First-principles data

compound; symmetry; case; theory; remark; static dielectric constant; expt.
KClF6; R-3; -; r2SCAN+D3(BJ); -; 10; -
K2PtS2; Immm; ε_biax = +3% in the (010) plane, all other strains zero; r²SCAN; -; 10; -
CsLaLuF7; Amm2; -; GGA-PBEsol; -; 10; -
In5Cl2Br3; C2/m; -; GGA-PBEsol; doubtful; 31; -
Ba3Y4O9; R3; -; GGA-PBEsol; -; 23; -
Rb2PbCd2Se4; C2/m; +2% strain applied along the [010] axis; GGA-PBEsol; -; 22; -
CsKBi2O4; C2; -; r²SCAN; -; 15; -
TiS2Br2; C2/m; -; r2SCAN+D3(BJ)-ATM; doubtful; 8; -
LaPtBiO6; P312; -; GGA-PBEsol; -; 16; -
Rb2CaMgAs2; P-4m2; lattice fixed to that of Rb2CaMgSb2; GGA-PBEsol; doubtful; 18; -
LiAg3TiS4; P-43m; -; GGA-PBEsol; -; 15; -
Rb2TiBrCl5; I4mm; -; GGA-PBEsol; -; 9; -
Rb2Mg2AsSb; P4mm; -; N12; doubtful; 13; -
ZnTiF6; R-3; -; GGA-PBEsol; -; 9; -
Ag2AlF5; Immm; -; r2SCAN+D3(BJ)-ATM; -; 7; -
BeZn3S4; P-43m; -; GGA-PBEsol; -; 9; -
Sc2O3; C2/m; lattice fixed to that of Ga2O3; GGA-PBEsol; doubtful: a control may not isolate what it is meant to, or may not be quite as described; 15; unstrained Sc2O3 (Ia-3): static permittivity 14
CsRb3TeSe; I212121; -; r2SCAN+D3(BJ)-ATM; -; 6; -
Al3PAs2; P3m1; -; GGA-PBEsol; -; 11; -
BeCdO2; Pmc21; -; r²SCAN; -; 11; -
CsCdCl2Br; P4/mmm; -; r²SCAN; -; 11; -
La4S2TeSeH4; C2/m; +1.6% isotropic strain within the (001) plane; r²SCAN; -; 16; -
Li3ClI2; Imm2; -0.75% biaxial strain in the (001) plane; GGA-PBEsol; -; 5; -
BeZnCd2S4; P-42m; -; GGA-PBEsol; -; 9; -
CsPb2F5; I4/mmm; +1.6% axial strain along [100] at fixed cross-section; r²SCAN; -; 29; -
MgZnS2; Cm; -; r²SCAN; -; 7; -
SrLa2Te2F4; I4/mmm; -; r2SCAN+D3(BJ); doubtful; 15; -
wurtz-stannite ZnAg2SiS4; -; -; GGA-PBEsol; -; 9; -
PbCl2; P21/m; -; GGA-PBEsol; -; 18; PbCl2 (C23, Pnma): static permittivity 33.5 (at 5 MHz)
CdAs2PbO6; R3; lattice fixed to that of CdSb2PbO6; r²SCAN; -; 9; -
Ca2SnF8; C2/m; under +2.25% shear between [010] and [001]; r²SCAN; -; 7; -
Cu2SOH2; Pmn21; -; GGA-PBEsol; doubtful; 7; -